First-principles data

At the DFT-r2SCAN level, ScMnFeAl (space group No. 216) shows an incompressibility of 99 GPa.
According to r²SCAN+U, Mn2TiO6 (space group No. 162) has a fully quasiharmonic direction-averaged coefficient of linear thermal expansion at 300 K (r²SCAN+U) of 6.3 10⁻⁶/K, a proportion of the positive part of the thermal expansion coefficient α at 300 K cancelled by phonons with Grüneisen parameter γ < 0, from r2SCAN with a Hubbard U correction of 0.00 % and a κ_lat/α_linear (300 K, r2SCAN+U) of 2.63 MW/m.
According to DFT-r2SCAN, Sr21La6O26 (space group No. 71) has a calculated energy gap of 0.00 eV.
According to derived from the Bethe-Salpeter equation (on r²SCAN's bands) and from G0W0 with the Bethe-Salpeter equation (from r²SCAN), GeTe2Se2S6O18F6 (space group No. 2) has a ratio of the singlet–triplet gap ΔE_ST to the singlet exciton energy E_S of 72 %.
According to DFT-r2SCAN, Mg2HfIr2Ag (space group P4/mmm) has a total magnetic moment per atom of 0.00 Bohr magnetons per atom.
At the DFT-r2SCAN level, MnFe2Rh (space group No. 216) shows a total magnetic moment per atom of 2.58 Bohr magnetons per atom.
At the Boltzmann equation in r²SCAN level, Be2Si5N8 (space group No. 31) (temperature: 300) shows a direction-averaged lattice contribution to the thermal conductivity at 300 K from Boltzmann transport theory at the r2SCAN level of 124.77 W/m-K, a lattice thermal conductivity along the least conductive direction at 300 K (r2SCAN) of 88.8 W/m-K, an anisotropy factor κ_lat(max)/κ_lat(min) at T = 300 K from the BTE with the r2SCAN meta-GGA of 1.73, an average relative linewidth ⟨Γ/ω⟩ at 300 K from the r2SCAN phonon Boltzmann equation of 0.16 % and a r2SCAN BTE coherent share of κ_lat at 300 K of 0.26 %.
According to DFT-r2SCAN, CsRbGa2TaO5(AsO4) (space group Pm) has a density of 5.20 g cm⁻³, an energy above the lowest-energy combination of other phases of 8 meV/atom and a cohesive energy of the solid of 5.12 eV per atom.
According to Boltzmann equation in r²SCAN, Sc2GeO5 (space group No. 15) has a r2SCAN BTE coherent share of κ_lat at 300 K of 7.96 % and an average relative linewidth ⟨Γ/ω⟩ at 300 K from the r2SCAN phonon Boltzmann equation of 1.25 %.
At the DFT-r2SCAN level, MoTc6C (space group No. 4) shows a total magnetic moment per atom of 0.00 Bohr magnetons per atom.
In experiments on CdZn3Se4 (alloy, F-43m), the band gap is 2.46 eV (film, 15 K, photoluminescence). According to DFT-HSE06, CdZn3Se4 (space group P-43m) has a calculated energy gap of 2.04 eV.
At the r²SCAN+U level, MnTe2O5 (space group P42/nbc) shows a calculated energy gap of 2.30 eV.
At the DFT-r2SCAN level, LaBi3Ge3Se9S3 (space group R3c) shows a total magnetic moment per atom of 0.00 Bohr magnetons per atom.
Measurements on ZnGaGeN3 (alloy, P63mc) find a band gap of 3.03 eV (diffuse reflectance). At the DFT-HSE06 level, ZnGaGeN3 (space group No. 3) (non-spin-polarized) shows a calculated minimum direct energy gap of 2.11 eV and a density of 6.07 g cm⁻³.
According to DFT-r2SCAN, Ag2PdO3(01-18) surface (space group No. 155) has a surface energy σ of 0.77 J m-2.
Measurements on ScAl3 (Pm-3m) find a density of 3.032 g/cm³ (X-ray density). According to DFT-r2SCAN, scandium trialuminide (ScAl3) (space group No. 139) has a density of 3.02 g cm⁻³, an energy above the lowest-energy combination of other phases of 53 meV/atom, a cohesive energy of the solid of 4.13 eV per atom and a total density of states (TDOS) at E_F of 0.42 per eV per atom.
In experiments on CdS (P63mc), the shear modulus is 15 GPa and the Young's modulus is 42 GPa. According to DFT-r2SCAN, zinc blende cadmium sulfide (space group No. 216) has a shear modulus of elasticity of 17 GPa and a modulus of elasticity of 47 GPa.
At the DFT-HSE06 level, Rb6NaYZr2As6 (space group No. 72) shows a calculated energy gap of 1.45 eV.
At the DFT-r2SCAN level, ZrCoSb (space group P-62m) shows an average volume per atom of 17.9 Å^3/atom.
According to DFT-r2SCAN, SrCa3O4(310) surface (space group No. 221) has a surface energy σ of 0.97 J m-2.
According to HSEsol, MgCdSi2P4 (space group No. 7) has a calculated minimum direct energy gap of 2.46 eV, a calculated E_g (with SOC) of 2.40 eV, a density of 3.17 g cm⁻³ and an energy above the lowest-energy combination of other phases of 1 meV/atom.
Experimentally, CuNbN2 (R-3m) has an optical gap of 1.3 eV (optical absorption onset). According to DFT-HSE06, delafossite-type CuNbN2 has a calculated energy gap of 1.16 eV.
At the anisotropic Eliashberg theory in r²SCAN level, Ti3ON (space group No. 44) (spin-orbit: if heavy) shows a r2SCAN superconducting critical temperature from the anisotropic Eliashberg equations with any spin–orbit coupling (SOC) correction applied of 6.7 K.
As measured, Mg2SiO4 (Pnma) has an optical gap of 8.4 eV (optical absorption and reflectivity). According to DFT-HSE06, wadsleyite (magnesium orthosilicate) has a calculated energy gap of 6.63 eV.
At the r²SCANh, of the electrons alone, at long wavelengths level, CsLuGeO4 (space group No. 33) shows an index of refraction of 1.628 and an optical birefringence of 0.014.
According to DFT-r2SCAN, LiAlW2Si3N8 (space group No. 11) has a density of 6.58 g cm⁻³, an energy above the lowest-energy combination of other phases of 36 meV/atom and a cohesive energy of the solid of 6.03 eV per atom.
At the DFT-r2SCAN level, LuTaC2 (space group No. 166) shows an rms Fermi velocity of 6.82 10⁵ m/s, a plasma frequency ω_p along a of 3.53 eV, a plasma frequency ω_p along b of 3.53 eV and an ω_p,c of 3.64 eV.
According to DFT-PBEsol, Fe2Ga3N5 (space group I-4m2) has a shear modulus of elasticity of 84 GPa and a modulus of elasticity of 224 GPa.
At the Boltzmann equation in PET-MAD, on a structure that the potential relaxed and DFT didn't level, K3AgBa4Hf4Nb4O24 (space group P-43m) (temperature: 300) shows a 4-phonon scattering normalised by total scattering for heat-transporting modes at 300 K (phonon Boltzmann equation, MLFF) of 9.6 %, a mean free path above which phonons carry half of the heat at 300 K (Boltzmann transport, machine-learned potential) of 5.0 nm, a MLIP lattice thermal conductivity in the a direction at 300 K from the phonon BTE of 3.59 W/m-K, a lattice thermal conductivity along the b axis at 300 K from the Boltzmann transport equation with a machine-learning potential of 3.59 W/m-K and a phonon thermal conductivity along the c axis at 300 K from the BTE with an ML potential of 3.59 W/m-K.
At the r²SCAN, from the optical spectrum level, Rh2Ir (space group No. 194) shows a plasma frequency of the conduction electrons of 8.17 eV.
According to DFT-HSE06, ZnInGaGeAs4 (space group I-4) has an average volume per atom of 24.2 Å^3/atom.
According to DFT-r2SCAN, KCa3Nb4O12 (space group No. 204) has a reflectivity difference ΔR between polarisations at λ = 633 nm of 0 points and a red-green coordinate a* minus yellow-blue coordinate b* of 60.